Calculated properties

HSE06 predicts that magnesium oxide (MgO) (Pm-3m) (under 8 GPa pressure) has a calculated smallest valence-to-conduction band gap at the same k-point of 5.894 eV and a directional harmonic mean hole mass ⟨1/m_h*⟩⁻¹ of 1.031 mₑ. Experiment gives MgO (NaCl type, Fm-3m) at ambient pressure a band gap of 8.0 eV.
GFN1-xTB (tight binding) predicts that GeSi5 (P3m1) (+2.4% uniaxial strain parallel to [11-20]) (remark: doubtful: the gap is so narrow that the bands may be crossed or inverted) has a calculated smallest valence-to-conduction band gap at the same k-point of 0.713 eV.
HSE06 predicts that B6P5As (Cm) has a calculated smallest valence-to-conduction band gap at the same k-point of 2.072 eV and a directional harmonic mean hole mass ⟨1/m_h*⟩⁻¹ of 0.282 mₑ.
DD-PBE0 predicts that α-N (Pa-3) (at 4 GPa) has a calculated smallest valence-to-conduction band gap at the same k-point of 12.94 eV. Measurements on N2 (Pa-3) find an optical gap of 8.5 eV (film, 6 K, VUV absorption).
mTASK gives lutetium bismuth oxide (LuBiO4) (P2/c) a calculated smallest valence-to-conduction band gap at the same k-point of 1.358 eV.
LDA predicts that Ba2CaSe2F2 (P-4m2) has a calculated smallest valence-to-conduction band gap at the same k-point of 2.599 eV.
HLE17 predicts that AgAlGeO4 (I-4) has a calculated smallest valence-to-conduction band gap at the same k-point of 1.867 eV.
HSE12 predicts that Al3B2Sb5 (I-4m2) has a calculated smallest valence-to-conduction band gap at the same k-point of 0.950 eV.
r2SCAN+D3(BJ) gives Hf3ZrS8 (R-3m) (+3.6% uniaxial strain along [1-100]) a calculated smallest valence-to-conduction band gap at the same k-point of 1.226 eV.
LDA gives In2AlAs3 (Imm2) a calculated smallest valence-to-conduction band gap at the same k-point of 0.342 eV.
HSE06+D3(BJ) gives C2H9N4O4P (Cc) a calculated smallest valence-to-conduction band gap at the same k-point of 6.425 eV.
AM05 predicts that SrHSeBr (P63mc) has a calculated smallest valence-to-conduction band gap at the same k-point of 3.424 eV.
M11 predicts that Zn2SnPbW2O12 (P-3) has a calculated smallest valence-to-conduction band gap at the same k-point of 8.090 eV.
r2SCAN0 gives C14H10N4O4 (P-1) a calculated smallest valence-to-conduction band gap at the same k-point of 5.252 eV.
HSE06 predicts that Na4UO5 (I4/m) (+2.25% uniaxial strain along [001], other dimensions held) has a calculated smallest valence-to-conduction band gap at the same k-point of 4.173 eV.
GW (G₀W₀@r2SCAN) gives GaSbO4 (C2/m) a calculated smallest valence-to-conduction band gap at the same k-point of 3.929 eV.
HSE06 predicts that scandium sulfide (Sc2S3) (Fddd) has a calculated smallest valence-to-conduction band gap at the same k-point of 2.038 eV and a directional harmonic mean hole mass ⟨1/m_h*⟩⁻¹ of 0.461 mₑ. Measurements on it find a band gap of 2.8 eV.
evGW0@r2SCAN gives Ag2ZnSiSSe3 (Cm) ((001) biaxial strain, ε = -2.4%) a calculated smallest valence-to-conduction band gap at the same k-point of 2.010 eV.
PBEsol0 gives InGa4P3Sb2 (Imm2) (+0.8% uniaxial strain along [001]) a calculated smallest valence-to-conduction band gap at the same k-point of 1.300 eV.
DD-r2SCANH predicts that yttrium chloride (YCl3) (Pmmn) has a calculated smallest valence-to-conduction band gap at the same k-point of 7.231 eV.
WC predicts that sodium copper chloride (Na2CuCl3) (I4/mmm) has a calculated smallest valence-to-conduction band gap at the same k-point of 1.732 eV.
HSEsol predicts that MgLaCuAsP (Cm) has a calculated smallest valence-to-conduction band gap at the same k-point of 1.710 eV.
HSE06 predicts that cesium yttrium scandium selenide (Cs2YScSe4) (P-3m1) ((11-20) biaxial strain, ε_∥ = +3.6%, ε_⊥ = 0) has a calculated smallest valence-to-conduction band gap at the same k-point of 2.919 eV, an energy relative to the unstrained structure of 21.15 meV atom⁻¹ and a mean in-plane stress (negative in compression) of 2.851 GPa.
HSE12s gives lead magnesium chloride (PbMg2Cl6) (P-31m) (under +1.12% shear between [1-100] and [11-20]) a calculated smallest valence-to-conduction band gap at the same k-point of 5.286 eV and a median photon energy hν for optical transitions of 10.39 eV.